Simulation summary

Sc2(CO3)F4 [Amm2] by hybrid DFT (HSE06) -> computed least direct gap 6.66 eV, density 2.67 g/cm³
rhombohedral NH3OF4 [R3, rhombohedral] by hybrid DFT (HSE06) -> computed least direct gap 5.35 eV
orthorhombic YSBr [Pmmn, orthorhombic] by HSE06+D3 -> computed least direct gap 3.79 eV, density 3.98 g/cm³, energy above competing phases 20 meV/atom [lab value: density 3.79 g/cm³ (FeOCl type, X-ray density)]
orthorhombic SrCaSn [Pnma, orthorhombic] by hybrid DFT (HSE06) -> computed least direct gap 0.66 eV, density 3.88 g/cm³, energy above competing phases -34 meV/atom
orthorhombic ThPI [Pmmn, orthorhombic] by hybrid DFT (HSE06) -> computed least direct gap 1.59 eV
orthorhombic cesium stannate [Cmcm, orthorhombic] by hybrid DFT (HSE06) -> computed least direct gap 4.18 eV
rhombohedral Y2CI2 [R-3m, rhombohedral] by hybrid DFT (HSE06) -> computed least direct gap 1.57 eV, computed band gap with spin-orbit coupling 0.91 eV
cubic Ag3TaTe4 [P-43m, cubic] by hybrid DFT (HSE06) -> computed least direct gap 2.28 eV
cubic mercury indium sulfide [Fd-3m, cubic] by hybrid DFT (HSE06) -> computed least direct gap 1.70 eV [lab value: smallest direct gap 1.75 eV (optical reflection)]
trigonal CdGeSb2Br4 [P3m1, trigonal] by HSE06+D3 -> computed least direct gap 0.98 eV, density 5.25 g/cm³, energy above competing phases 53 meV/atom
monoclinic niobium pentoxide [C2, monoclinic] by hybrid DFT (HSE06) -> computed least direct gap 3.73 eV [lab value: Nb2O5 (orthorhombic, Pbam): band gap 3.5 eV]
famatinite Cu3SbS4 by hybrid DFT (HSE06) -> computed least direct gap 0.42 eV, computed band gap with spin-orbit coupling 0.41 eV [lab value: band gap 0.74 eV (famatinite, 298 K)]
orthorhombic Ac2Th2O6Te [Cmcm, orthorhombic] by DFT (r2SCAN) -> computed least direct gap 2.65 eV
tetragonal Cs3GaF6 [I4/m, tetragonal] by hybrid DFT (HSE06) -> computed least direct gap 8.36 eV
triclinic CsZrBrCl6 [P-1, triclinic] by hybrid DFT (HSE06) -> computed least direct gap 3.13 eV
tetragonal LiCl2 [P4_2/mnm, tetragonal] by r2SCAN+rVV10 -> computed least direct gap 0.91 eV
orthorhombic zirconium diiodide [Pmn2_1, orthorhombic] by hybrid DFT (HSE06) -> computed least direct gap 0.72 eV [lab value: band gap 0.1 eV (β (WTe2 type), approximate, electrical)]
monoclinic LaAgSe2 [P2_1/c, monoclinic] by hybrid DFT (HSE06) -> computed least direct gap 1.81 eV
trigonal lithium zirconium nitride [P-3m1, trigonal] by hybrid DFT (HSE06) -> computed least direct gap 3.59 eV, density 4.42 g/cm³, energy above competing phases -115 meV/atom
trigonal CdSn2Se3 [P-3m1, trigonal] by hybrid DFT (HSE06) -> computed least direct gap 0.36 eV
orthorhombic Cs2SiSb2 [Ibam, orthorhombic] by hybrid DFT (HSE06) -> computed least direct gap 1.60 eV
orthorhombic GaSCl [Pmn2_1, orthorhombic] by vdW-DF3-opt2 -> computed least direct gap 2.83 eV
Na2TlAgF6 [R3] by hybrid DFT (HSE06) -> computed least direct gap 3.34 eV
pyrochlore scandium disilicate by hybrid DFT (HSE06) -> computed least direct gap 5.75 eV